Lattice constant a: calculated and measured

hexagonal InGaO3. Calculations give 3.3 Å with DFT (LDA), 3.32 Å with DFT-HSE06, 3.316 Å with PBE0, 3.297 Å with HSE06+D3, 3.365 Å with DFT-PBE, 3.342 Å with vdW-DF3-opt2, 3.346 Å with PBE+D3 and 3.333 Å with vdW-DF-cx. Measurements give 3.31 Å (diffraction).

Sm2CoGa8 (P4/mmm). Calculations give 4.287 Å with DFT-PBE. Measurements give 4.264 Å (Ho2CoGa8 type).

Cs3Gd2Br9 (R-3c). Calculations give 14.03 Å with PBE+U. In the lab it is 13.721 Å (Cs3Tl2Cl9 type, Guinier powder diffraction).

L21 ZrCo2Al. Calculations give 6.044 Å with DFT-r2SCAN and 5.995 Å with DFT-PBEsol. Measurements give 6.082 Å (298 K).

YbNi4P2 (P42/mnm). Calculations give 7.042 Å with DFT-r2SCAN. Measurements give 7.059 Å (powder X-ray diffraction), 7.056 Å (tetragonal ZrFe4Si2 type, 300 K, powder X-ray diffraction) and 7.052 Å (diffraction).

hexagonal SrNiO3 (P63/mmc). Calculations give 5.378 Å with DFT-r2SCAN and 5.385 Å with DFT-HSE06. In the lab it is 5.354 Å (powder X-ray diffraction).

zircon-type ScPO4 (I41/amd). Calculations give 6.503 Å with DFT (LDA), 6.706 Å with vdW-DF2, 6.598 Å with PBE0, 6.592 Å with DFT-r2SCAN, 6.541 Å with HSE06+D3, 6.585 Å with DFT-PBEsol, 6.67 Å with DFT-PBE and 6.599 Å with DFT-HSE06. Experiment gives 6.574 Å (zircon).

elpasolite Cs2NaYCl6. Calculations give 10.65 Å with DFT-PBEsol, 10.83 Å with DFT-HSE06, 10.9 Å with DFT-PBE and 10.73 Å with DFT-r2SCAN. Experiment gives 10.74 Å (diffraction), 10.732 Å (X-ray powder diffraction) and 10.732 Å (elpasolite (cubic K2NaAlF6 type), powder X-ray diffraction).